Simulation summary

According to DFT-LDA, cubic Li2AuGe in F-43m has a DOS near E_F (about ±0.2 eV) of 0.249 states/eV per atom and a mean carrier speed at the Fermi energy of 9.912 10⁵ m/s.
At the SevenNet-0 (machine-learned potential) level, orthorhombic WMoNSi in Pmm2 shows a heat of formation of -0.28 eV atom⁻¹.
According to HSE, tetragonal PbTiO3 in P4mm has a calculated bandgap energy of 2.91 eV.
At the PET-OMAD-S (machine-learned potential) level, hexagonal TiO in P63/mmc (remark: without LO-TO splitting) shows a highest optical phonon frequency at Γ of 484 cm^-1.
In experiments on unstrained C (graphite, P63/mmc), the C44 is 4 GPa (velocity of sound) and the Poisson's ratio is 0.31 (polycrystal, 298 K, isotropic graphite, extrapolated to zero porosity). At the rev-vdW-DF2 level, graphite (C) in P63/mmc ((0001) biaxial strain, ε = +1.2%) shows an elastic stiffness c44 of 12.22 GPa, an E_strain of 8.744 meV/atom, a mean in-plane stress σ_∥ (positive = tensile) of 14.10 GPa and a VRH Poisson's ratio of 0.175.
According to GGA-PBEsol, cubic SrH2 in Fm-3m has a hole effective mass (harmonic mean over directions) of 0.308 m₀, a Voigt–Reuss–Hill shear modulus of 25.59 GPa, a Young's modulus (Voigt–Reuss–Hill average) of 62.71 GPa, an elastic stiffness c11 of 72.09 GPa and an elastic stiffness c12 of 21.05 GPa.
According to PET-OMAD-S (machine-learned potential), cubic Ti4C3N in Pm-3m has an atomic volume of 9.7 A^3/atom.
At the HSE level, zinc-blende BeS shows a calculated lowest direct bandgap of 6.833 eV.
Experiment gives unstrained Cu0.75Ni0.25 (alloy, Fm-3m) a band gap of 0 eV (metallic, no gap). According to DFT-LDA, hexagonal Cu3Ni in P-6m2 (using the Ru3Ni cell parameters) has a calculated bandgap energy of 0.00 eV.
According to GGA-PBEsol, rhombohedral HfSiC2 in R3m ((0001) biaxial strain, ε = +0.5%) has an E_strain of 0.556 meV/atom and a mean in-plane stress σ_∥ (positive = tensile) of 1.647 GPa.
According to DFT-LDA, rock-salt ScSe has a compression modulus of 99 GPa.
According to GGA-PBE, Cu3Au-type PtCu3 has an atomic volume of 12.9 A^3/atom.
At the RPBE level, B3 ZnO ((111) biaxial strain, ε = +4.5%) shows an E_strain of 33.44 meV/atom and a mean in-plane stress σ_∥ (positive = tensile) of 9.020 GPa.
According to r²SCAN, tetragonal Al3PAs2 in I-4m2 (remark: doubtful: it includes the strain energy of another functional's geometry) has a heat of formation of -0.67 eV atom⁻¹.
When Mg2Si (Fm-3m) is measured, the band gap is 0.78 eV (0 K). According to DFT-LDA, antifluorite Mg2Si (remark: doubtful: the gap is so narrow that the bands may be crossed or inverted) has a calculated bandgap energy of 0.11 eV.
In experiments on OsP2 (Pnnm), the volume is 14.64 Å³/atom (diffraction). According to PET-OMAD-S (machine-learned potential), OsP2 in Immm (remark: doubtful) has an atomic volume of 14.9 A^3/atom.
At the r²SCAN level, epsilon-TaN in P-62m shows a c-axis resistivity–mean free path product of 39.26 10⁻¹⁶ Ω m².
According to PET-OMAD-S (machine-learned potential), PbFCl-type PbFI has a compression modulus of 14 GPa.
In the lab, GaSb (F-43m) shows a C11 of 88.5 GPa (single crystal, 298 K, adiabatic) and a C12 of 40.33 GPa (single crystal, 293 K, ultrasonic). According to GGA-PBEsol, zinc-blende GaSb in F-43m has an elastic stiffness c11 of 78.58 GPa and an elastic stiffness c12 of 36.27 GPa.
At the EAM (force field) level, orthorhombic TaW2Mo in Pmmm (remark: without LO-TO splitting) shows a highest optical phonon frequency at Γ of 241 cm^-1.
According to r²SCAN, NaAs3 in R-3m has an effective mass of electrons of 0.45 m₀.
As measured, TiO2 (I41/amd) has a formation enthalpy of -939.7 kJ/mol (anatase, 298 K). According to GGA-PBEsol, anatase (TiO2) has a heat of formation of -3.11 eV atom⁻¹.
As measured, LiI (Fm-3m) has a highest zone-centre phonon of 144 cm⁻¹ (film, far-infrared transmission). According to GGA-PBEsol, hexagonal LiI in P63mc (remark: without LO-TO splitting) has a highest optical phonon frequency at Γ of 306 cm^-1.
In experiments on Mg (P63/mmc), the C44 is 16.4 GPa (hcp, single crystal), the Poisson's ratio is 0.28 (hcp), the longitudinal speed of sound is 5700 m/s, or 5.7 km/s (hcp, 293 K), the transverse speed of sound is 3050 m/s (mean value) and the Debye temperature is 400 K (compiled low-temperature limit). According to PET-OMAD-S (machine-learned potential), alpha-Mg has an elastic stiffness c44 of 18.28 GPa, a VRH Poisson's ratio of 0.266, a speed of sound (longitudinal, polycrystalline) of 5.853 km s⁻¹, a polycrystalline transverse sound velocity of 3.303 km s⁻¹ and a Θ_D (elastic) of 388.0 K.